Formula	Symmetry	Case	Theory	Theoretical band gap [eV]	measured
huanzalaite (MgWO4)	-	+1.5% uniaxial strain along [100]	PBE0@PBE	5.84	unstrained MgWO4 (P2/c): band gap 4.95 eV (77 K, excitation threshold of thermally stimulated luminescence)
Ru6In5Sn	Cmmm	-	v2-sregTM	0.00	-
AgGaSTe	R3m	-	HSE12	1.03	-
ordered ZnS0.5Se0.25Te0.25	P3m1	-1% uniaxial strain along [0001]	r²SCAN	0.84	-